First-principles data

Task: estimate the HSE06 result for CoSnCl5F [P1] (at 1 GPa).
Answer: cell volume per atom 21 Å³ per atom

Q: What does r2SCAN give for manganese hexafluorotitanate [Fm-3m] (+2% uniaxial strain along [111])?
A: The cell volume per atom is 16 Å³ per atom.

Task: estimate the GFN1-xTB (tight binding) result for zinc-blende boron phosphide [F-43m] (+1% uniaxial strain along [110]).
Answer: cell volume per atom 12 Å³ per atom
In the lab, unstrained BP (F-43m) shows a volume of 11.77 Å³/atom (diffraction).

Task: estimate the PET-MAD-S 1.6 (machine-learned potential) result for LaAuS2 [R-3m].
Answer: cell volume per atom 31 Å³ per atom

Q: What does AM05 give for ZrTiFe4 [F-43m] (remark: doubtful)?
A: The cell volume per atom is 13 Å³ per atom.

Q: What does rMS-RPBEl give for TiIrRhCu [F-43m]?
A: The cell volume per atom is 14 Å³ per atom.

Q: What does BEEF-vdW give for AgZn5 [P-62m]?
A: The cell volume per atom is 16 Å³ per atom.

Task: estimate the r2SCAN+rVV10 result for Sc3Pd [Immm].
Answer: cell volume per atom 21 Å³ per atom

Task: estimate the r2SCAN+rVV10 result for Mg3Hg4S5Se2 [R3m].
Answer: cell volume per atom 25 Å³ per atom

Task: estimate the BEEF-vdW result for Ga5PAsSb3 [R3m].
Answer: cell volume per atom 27 Å³ per atom

Task: estimate the r2SCAN result for A15 V3Sn (-0.5% biaxial strain in the (001) plane).
Answer: cell volume per atom 15 Å³ per atom
When unstrained V3Sn (Pm-3n) is measured, the volume is 15.23 Å³/atom (diffraction).

Task: estimate the LDA result for Ca2Mg3CdSb4 [Cm].
Answer: cell volume per atom 27 Å³ per atom

Task: estimate the r2SCAN+rVV10+SOC result for Sr2RhZn [R3m].
Answer: cell volume per atom 32 Å³ per atom

Task: estimate the LDA+U result for double perovskite Ba2ErSbO6.
Answer: cell volume per atom 14 Å³ per atom
In the lab, it shows a volume of 14.80 Å³/atom (diffraction).

Task: estimate the PBEsol result for MgCd3S4 [C2/m].
Answer: cell volume per atom 19 Å³ per atom

Q: What does r2SCAN give for SrSn2Te3 [P-3m1]?
A: The cell volume per atom is 34 Å³ per atom.

Q: What does HSEsol+SOC give for La2AlSi [Pmc21]?
A: The cell volume per atom is 27 Å³ per atom.

Q: What does HSE06 give for Sn2Si3C4Ge [P3m1] (+1% uniaxial strain along [11-20])?
A: The cell volume per atom is 14 Å³ per atom.

Task: estimate the PET-OMAD-S (machine-learned potential) result for lanthanum monoxide [Fm-3m].
Answer: cell volume per atom 17 Å³ per atom

Task: estimate the HISS result for Rb4IBr3F4 [Amm2].
Answer: cell volume per atom 28 Å³ per atom

Q: What does r2SCAN+D3(BJ) give for Ca3CdO4 [Pm-3m]?
A: The cell volume per atom is 13 Å³ per atom.

Task: estimate the vdW-DF2 result for In4SbPBi2 [I-4].
Answer: cell volume per atom 39 Å³ per atom

Q: What does HISS give for KYIn2I5Cl [P1]?
A: The cell volume per atom is 45 Å³ per atom.

Q: What does r2SCAN give for Nb2Ru [Fmmm]?
A: The cell volume per atom is 17 Å³ per atom.

Task: estimate the PBEsol result for cubic Laves phase TaCr2.
Answer: cell volume per atom 13 Å³ per atom
Experimentally, TaCr2 (P63/mmc) has a volume of 14.11 Å³/atom (diffraction).

Task: estimate the r2SCAN result for Mg3HfZr2Ir3Al3 [Imm2].
Answer: cell volume per atom 16 Å³ per atom

Q: What does PBEsol give for 3R-silver gallium oxide (+3% uniaxial strain along [1-100])?
A: The cell volume per atom is 12 Å³ per atom.
In the lab, unstrained AgGaO2 (Pna21) shows a volume of 13.59 Å³/atom (293 K, diffraction).

Q: What does SevenNet-0 (machine-learned potential) give for PtPbBiO6 [P312] (-1.2% biaxial strain in the (0001) plane)?
A: The cell volume per atom is 15 Å³ per atom.

Q: What does LDA give for ReCu4In [F-43m]?
A: The cell volume per atom is 13 Å³ per atom.

Task: estimate the SevenNet-0 (machine-learned potential) result for Ba3GeSn2O9 [P-3m1].
Answer: cell volume per atom 14 Å³ per atom

Task: estimate the PET-OMAD-S (machine-learned potential) result for LuWO4 [P2/c].
Answer: cell volume per atom 12 Å³ per atom

Task: estimate the LDA result for MgO [P63/m].
Answer: cell volume per atom 14 Å³ per atom
Measurements on MgO (Fm-3m) find a volume of 9.35 Å³/atom (300 K, diffraction).